Calculated properties

formula & symmetry & system & theory & remark & result & observed \\
\hline
(100)-oriented Cs$_{2}$NiBr$_{5}$ surface & I4mm & 11.3 Å film & PBEsol+DMFT & - & theoretical VBM–CBM gap 0.3 eV & - \\
potassium cuprate(III) & Cmcm & (100)-oriented surface, 8.9 Å film & DFT (r2SCAN) & - & theoretical E$_{g}$^dir 1.144 eV & - \\
CaYS2 & R-3m & - & TM & - & density of states within about 0.4 eV of the Fermi energy 0.338 states/eV per atom & - \\
(0001)-oriented NpPd$_{3}$ surface & P6$_{3}$/mmc & 7.1 Å film & r2SCAN+SOC & - & workfunction 4.0 eV & - \\
Ta3Se12I & P4/mnc & - & DFT (r2SCAN) & - & K$_{0}$ 19 GPa & - \\
(010)-oriented Ag$_{2}$HgSnS$_{3}$Te surface & Cm & 8.2 Å film & BEEF-vdW & - & electron affinity 4.8 eV & - \\
BiInSe3 & Pnma & (001) surface, 13.5 Å film & DFT (r2SCAN) & - & E$_{vac}$ − E$_{VBM}$ 5.8 eV & - \\
Sc$_{3}$ZrO & Cm & - & hybrid DFT (HSE06) & - & density of states within about 0.4 eV of the Fermi energy 0.744 states/eV per atom & - \\
HfO2 & Pca21 & Pb substituting for Hf, 1 in 8 & DFT (r2SCAN) & - & unit cell dimension a 5.283 Å; lattice parameter b 5.054 Å; c 5.093 Å; ⟨d$_{NN}$⟩ (dopant site, 7-fold coordination) 2.225 Å; lattice volume change on a per-atom basis 1.834 % & - \\
Co4Pt3 & I4/mmm & - & MACE-MPA-0 (machine-learned potential) & - & min. optical phonon freq. at Γ (imag. as negative) 61.62 1/cm & - \\
NiPtO3 & R-3 & (11-20) surface, 7.7 Å film & AM05 & not the ground state & workfunction 6.2 eV & - \\
(100)-oriented Sr$_{2}$GaNbO$_{6}$ surface & I4/m & 5.5 Å film & DFT (r2SCAN) & - & theoretical E$_{g}$^dir 4.108 eV & bulk Sr2GaNbO6 (I4/m): band gap = 3.8 eV (powder, diffuse reflectance) \\